Computed values

formula, symmetry, observed, functional, result
PbZnS4C4N4, C2, -, "r2SCAN, of the electrons alone, at long wavelengths", refractive index 1.853; birefringence 0.361
half-Heusler LiZnAs, F-43m, -, DFT-r2SCAN, volume 16.8 Å³ per atom
strontium metaniobate, R3, SrNb2O6 (P21/c): volume 13.18 Å³/atom (diffraction), DFT-r2SCAN, volume 13.8 Å³ per atom
K2Mg(TeO3)2, R-3m, -, r2SCANh, calculated band gap 5.09 eV
sodium magnesium phosphate, Pca21, -, r2SCAN+rVV10, static dielectric constant 5.1
TiNa2OBr4, Imm2, -, rev-vdW-DF2, calculated band gap 1.86 eV
PdAsSe, P213, volume 18.87 Å³/atom (diffraction), DFT-r2SCAN, volume 19.3 Å³ per atom
OsSrH8, Ccce, -, r2SCAN+rVV10, formation energy -0.36 eV per atom
Cu4SI2, P-3m1, -, DFT-HSE06, calculated band gap 1.18 eV
PdCdF4, I4/mcm, -, DFT-r2SCAN, "highest zone-centre line's slope with pressure 5.70 cm⁻¹ per GPa; highest zone-centre line's Grüneisen parameter 1.12; highest Raman-active line's slope with pressure 5.70 cm⁻¹ per GPa; least Grüneisen parameter of a zone-centre line above 50 cm⁻¹ 0.15; bulk modulus under hydrostatic pressure 102 GPa; highest vibration at Γ, without the longitudinal shift 518 cm⁻¹"
K2TeSe2, Imm2, -, "r2SCAN, of the electrons alone", refractive index 2.545; birefringence 1.275
monoclinic bismuth scandate, -, -, DFT-HSE06, net magnetic moment 0.00 μB per atom